First-principles data

1. tetragonal MgMnCo2 (P4/mmm, tetragonal), (001) in-plane biaxial strain of -1.5%: PET-OMat-S (machine-learned potential) mean atomic volume 12.4 Å³ per atom
2. Na2HgBr3Cl (Cm): r2SCAN calculated lowest direct bandgap 2.780 eV
3. C16 Zr2Ni (I4/mcm), +0.75% uniaxial strain along [110]: EAM (force field) mean atomic volume 17.8 Å³ per atom [measured: unstrained Zr2Ni (I4/mcm): volume 18.47 Å³/atom (diffraction)]
4. CuGaSe2 (Pm), at 0.5 GPa: rVV10 mean atomic volume 21.8 Å³ per atom [measured: CuGaSe2 (I-42d) at ambient pressure: volume 21.76 Å³/atom (293 K, diffraction)]
5. orthorhombic Hf2Si3C5 (Imm2, orthorhombic): HSE06 (remark: doubtful: it includes the strain energy of another functional's geometry) formation enthalpy -0.18 eV/atom
6. rhombohedral Ca2MgAl3 (R-3m, rhombohedral): PBEsol mean atomic volume 22.3 Å³ per atom
7. monoclinic Ru3Rh2Al5 (P2/m, monoclinic), cell parameters taken from Ru3Ni2Al5: r2SCAN density of states within about 0.2 eV of the Fermi energy 0.509 states/eV per atom
8. V3Al (P4/mmm): AM05 calculated band gap 0.00 eV [measured: V3Al (A15, Pm-3n): band gap 0 eV (a metal, no gap)]
9. monoclinic InSbS4 (P2/m, monoclinic), uniaxially strained by -1% along [010]: HSE06+D3 calculated lowest direct bandgap 1.627 eV, elastic strain energy 0.907 meV atom⁻¹, uniaxial stress σ (positive in tension) -1.184 GPa
10. tetragonal ScAl2N3 (I-4m2, tetragonal), uniaxially strained by -2.25% along [100]: RS-DDH calculated lowest direct bandgap 3.787 eV
11. monoclinic In2BBi3 (Cm, monoclinic): PBEsol (remark: without LO-TO splitting) top zone-centre optical mode 509 cm⁻¹
12. trigonal WHfMoO6 (P312, trigonal): PET-OMat-S (machine-learned potential) polycrystalline shear modulus in the Voigt-Reuss-Hill approximation 87.16 GPa, E_Hill 229.3 GPa, C11 325.4 GPa, C12 167.5 GPa, C13 162.5 GPa, C33 247.3 GPa
13. D019 MoRh3: r2SCAN (remark: without LO-TO splitting) top zone-centre optical mode 239 cm⁻¹
14. hexagonal YAuSn (P6_3mc, hexagonal): PBEsol formation enthalpy -0.90 eV/atom
15. CaPdAl6 (P4/mmm), -2.4% biaxial strain in the (001) plane: HSE06 density of states within about 0.2 eV of the Fermi energy 0.243 states/eV per atom, average of the two in-plane principal stresses (tension taken as positive) -1.801 GPa
16. rhombohedral LaYLuAlO6 (R3, rhombohedral): r2SCAN mean atomic volume 12.4 Å³ per atom
17. orthorhombic MoIr5 (Cmmm, orthorhombic), pressurized to 8 GPa: PET-OMat-S (machine-learned potential) lowest zone-centre optic mode frequency (negative when imaginary) 109.7 cm⁻¹
18. trigonal RbK3Na2P2 (P3m1, trigonal): HSE06 mean atomic volume 31.5 Å³ per atom
19. tetragonal Mg4AuCu (I422, tetragonal): LDA formation enthalpy -0.28 eV/atom
20. monoclinic Tl3In2Cl2Br3 (Cm, monoclinic): r2SCAN formation enthalpy -1.00 eV/atom
21. Cd3ZnS2Te2 (Pmm2): GW (G0W0 from r2SCAN) calculated band gap 1.47 eV
22. tetragonal Bi2O2Te (bismuth oxytelluride) (I4/mmm, tetragonal), (001) in-plane biaxial strain of -0.8%: PBEsol lowest zone-centre optic mode frequency (negative when imaginary) 59.10 cm⁻¹
23. orthorhombic Mn2B2Si (Cmmm, orthorhombic), (001) in-plane biaxial strain of -0.8%: PET-OMat-S (machine-learned potential) mean atomic volume 8.7 Å³ per atom
24. monoclinic Li2LaAlTe4 (P2/m, monoclinic): HSE06 calculated band gap 0.72 eV
25. orthorhombic Mg2ZnCdPt2O8 (Imm2, orthorhombic), +1% uniaxial deformation along [010], cell otherwise fixed: r2SCAN lowest zone-centre optic mode frequency (negative when imaginary) 111.2 cm⁻¹, direction-averaged optical dielectric constant 4.966, n_avg (long-wavelength limit, mean over directions) 2.228
26. monoclinic MgCu2SnTeSe3 (Cm, monoclinic): AK13 hole conductivity effective mass (directional harmonic mean) 0.436 mₑ
27. SrMgBiH (P4/nmm): rSCAN mean atomic volume 24.2 Å³ per atom
28. orthorhombic Hg3ZnS2Te2 (Pmm2, orthorhombic), (001) in-plane biaxial strain of -2.4%: r2SCAN+D3(BJ) elastic strain energy 4.963 meV atom⁻¹, average of the two in-plane principal stresses (tension taken as positive) -1.194 GPa
29. orthorhombic Ru2O3 (ruthenium sesquioxide) (Immm, orthorhombic): PBEsol formation enthalpy -0.58 eV/atom
30. rhombohedral RbMg4Sb3 (R-3m, rhombohedral): r2SCAN formation enthalpy -0.59 eV/atom
31. cubic VRhSb (F-43m, cubic), pressurized to 7.5 GPa: PBEsol+DMFT calculated band gap 0.00 eV
32. PbAg2Se2 (P-3m1): PBEsol lowest zone-centre optic mode frequency (negative when imaginary) 51.53 cm⁻¹